AlPb2TaO6 (space group Pmm2) (on the lattice of ScPb2TaO6) was studied in HSE, where its theoretical E_g^dir equals 3.759 eV.

Within GGA-PBE, Pb4S3Te (space group Cm) is found to have a theoretical E_g^dir of 1.196 eV.

LaScAl2O6 (space group P-3m1) (+1% biaxial strain in the (10-10) plane) was studied in r²SCAN, where its theoretical E_g^dir equals 4.060 eV.

silica (space group C2) was studied in HSE06@PBE, where its theoretical E_g^dir equals 7.488 eV. When SiO2 (P42/mnm) is measured, the optical gap is 8.75 eV (single crystal, 290 K, optical absorption threshold).

In4PAs2Sb (space group Amm2) was studied in LAK (remark: doubtful: the gap is so narrow that the bands may be crossed or inverted), where its theoretical E_g^dir equals 0.102 eV.

AlGaS3 (space group Cm) was studied in HSE06@PBE, where its theoretical E_g^dir equals 2.342 eV.

AsBiSe2Te (space group R3m) (at the lattice parameters of BiSbSe2Te) was studied in HSE, where its theoretical E_g^dir equals 0.838 eV.

w-boron nitride (+3% (0001) biaxial strain) was studied in HSEsol, where its theoretical E_g^dir equals 9.281 eV. As measured, BN (hexagonal (h-BN), P63/mmc) has a smallest direct gap of 6.4 eV (film, 300 K, photocurrent spectroscopy).

Within GGA-PBE, bismuth oxyselenide (space group I4/mmm) (at a pressure of 4.5 GPa) is found to have a theoretical E_g^dir of 1.535 eV.

Within GW (G₀W₀@PBEsol), Al2ScInN4 (space group P2/m) is found to have a theoretical E_g^dir of 3.203 eV.

rhombohedral AlBiO3 (space group R3c) was studied in TPSS, where its theoretical E_g^dir equals 3.008 eV.

HfO6PbSnTi (space group F-43m) was studied in HSE (remark: doubtful: the step to a band edge, which was taken from another method's bands, may not hold here), where its theoretical E_g^dir equals 3.591 eV.

Within r²SCAN+D3(BJ), mercurous sulfate (space group P2/c) (biaxially strained by -3% in the (001) plane, cell otherwise fixed) is found to have a theoretical E_g^dir of 3.275 eV.

Within HSE, AlMgO5P (space group P2_1/c) (strained +2.25% in shear between [010] and [001]) is found to have a theoretical E_g^dir of 7.046 eV.

Mo4SSe7 (space group Pm) (+2% uniaxial strain along [100]) was studied in PBE0@PBE, where its theoretical E_g^dir equals 2.393 eV.

Within HSE06@PBE, an atomically thin sheet of indium monosulfide is found to have a theoretical E_g^dir of 2.861 eV.